Q: What does GGA-PBE give for rorisite (CaFCl) (P4/nmm, No. 129)?
A: The Voigt–Reuss–Hill shear modulus is 22.34 GPa, the modulus of elasticity (Hill average) is 57.74 GPa, the C11 is 95.64 GPa, the C12 is 32.08 GPa, the C13 is 38.80 GPa and the C33 is 42.72 GPa.

Task: estimate the HSE03 result for a 2D slab of SnGeS2Se2 (P2/m, No. 10) (1-layer-thick film).
Answer: theoretical minimum direct band gap 0.892 eV

Task: estimate the GGA-PBEsol result for NbSiC2 (P63mc).
Answer: average DOS within approximately ±0.2 eV of the Fermi level 0.406 states/eV per atom

Task: estimate the r²SCAN result for BiSbAs2O10 (P-1, No. 2).
Answer: theoretical energy band gap 1.45 eV

Q: What does GGA-PBEsol give for the (11-20) surface of NaSbTe2 (R-3m) (6.5 Å film)?
A: The theoretical minimum direct band gap is 0.173 eV.
In the lab, bulk NaSbTe2 (alloy, Fm-3m) shows a band gap of 0.47 eV.

Task: estimate the GGA-PBE result for a neutral vacancy on the S sublattice (VS) in a sheet of WS2 (36 atoms/cell).
Answer: theoretical largest eigenvalue gap in the neighborhood of the Fermi level 1.298 eV and theoretical occupied-unoccupied gap 1.298 eV

Q: What does GGA-PBEsol give for the (0001) surface of D019 MgCd3 (P63/mmc) (7.5 Å film)?
A: The E_vac − EF is 4.08 eV.

Task: estimate the revPBE+D3(BJ) result for neutral Ge on the Sn site (GeSn) (next to 3 Ge and 1 Sn) in ordered Ge0.4Sn0.6 (C2/m, No. 12) (tin-rich, 30 atoms/cell) (remark: doubtful: it includes the strain energy of another functional's geometry).
Answer: defect formation enthalpy ΔHf 0.09 eV

Q: What does r²SCAN give for Li2SnN2 (P-3m1, No. 164)?
A: The theoretical largest eigenvalue gap in the neighborhood of the Fermi level is 2.563 eV and the theoretical occupied-unoccupied gap is 2.563 eV.

Q: What does rev-vdW-DF2 give for a neutral vacancy on the Sb sublattice (VSb) (next to 4 Se and 2 Te) in BiSb3Se3Te3 (P1, No. 1) (30-atom cell, chemical potentials of the pure elements) (remark: doubtful)?
A: The defect formation enthalpy ΔHf is 1.47 eV.

Task: estimate the GGA-PBE result for Pb substituting for In in GaInO3 (R3c) (25% Pb) (remark: doubtful: the moment doesn't fit the electron count, so bands are partly filled on this k-mesh).
Answer: total spin magnetic moment of the cell 0.875 Bohr magnetons and maximum local spin moment 0.150 Bohr magnetons

Task: estimate the rev-vdW-DF2 result for ordered ZrS0.5Se1.5 (Cm, No. 8).
Answer: theoretical minimum direct band gap 0.342 eV

Task: estimate the SevenNet-l3i5 (machine-learned potential) result for ZrSiC2 (P63mc).
Answer: average volume per atom 13.9 Å3/atom

Task: estimate the LDA result for wurtzite AlSb(11-20) surface (slab thickness = 13.0 Å) (remark: doubtful: it includes the strain energy of another functional's geometry).
Answer: surface energy γ 0.64 J m-2

Task: estimate the PET-OMat-S (machine-learned potential) result for CaY2Te2Se2 (P2/m, No. 10).
Answer: Voigt–Reuss–Hill shear modulus 23.12 GPa, modulus of elasticity (Hill average) 57.15 GPa, frequency of the highest optical mode at Γ in the computed cell 209.7 cm⁻¹, excess enthalpy over a mechanical mixture of P2/m CaY2Te4 and P2/m CaY2Se4 5.215 meV atom⁻¹, polycrystalline Poisson's ratio ν (Hill average) 0.236 and longitudinal sound velocity vl (polycrystalline) 3.785 km/s

Task: estimate the r²SCAN result for In2GaSb3 (Cc, No. 9).
Answer: average nearest-neighbor distance around In (CN = 4) 2.831 Å

Q: What does GGA-PBE give for CsTlTiF6 (P3m1, No. 156)?
A: The average volume per atom is 20.2 Å3/atom.

Q: What does GGA-PBEsol give for ZnSiO3 (C2/m)?
A: The separation of the closest pair of atoms is 1.657 Å.

Q: What does GGA-PBEsol give for the (111) surface of C (Fd-3m) (10.3 Å film, hydrogen-capped)?
A: The centre-to-centre vertical distance between the film's highest and lowest atoms other than hydrogen is 8.684 Å and the smallest separation between two non-hydrogen atoms is 1.531 Å.

Q: What does GGA-PBE give for a neutral vacancy on the W sublattice (VW) (site 2 of 2) in NbW2MoSe8 (Pmm2, No. 25) (24 atoms/cell)?
A: The average DOS within approximately ±0.4 eV of the Fermi level is 0.628 states/eV per atom.

Q: What does GGA-PBEsol give for a neutral vacancy on the O sublattice (VO) in cuprite Cu2O (oxygen-rich, 24 atoms/cell)?
A: The defect formation enthalpy ΔHf is 2.19 eV.

Q: What does GGA-PBEsol give for orthorhombic CaTiO3(001) surface (slab thickness = 8.0 Å)?
A: The E_vac − E_CBM is 3.85 eV.

Task: estimate the GGA-PBEsol result for Ti at the Bi position (TiBi) (site 2 of 2) in a sheet of GeBi2Te4 (1/8 substitution).
Answer: substitutional energy -0.71 eV

Task: estimate the PBEsol+U result for MgCdZn2Sn2O8 (C2/m, No. 12) (remark: doubtful: it includes the strain energy of another functional's geometry).
Answer: excess enthalpy over a mechanical mixture of Imma MgZnSnO4 and Imma CdZnSnO4 11.04 meV atom⁻¹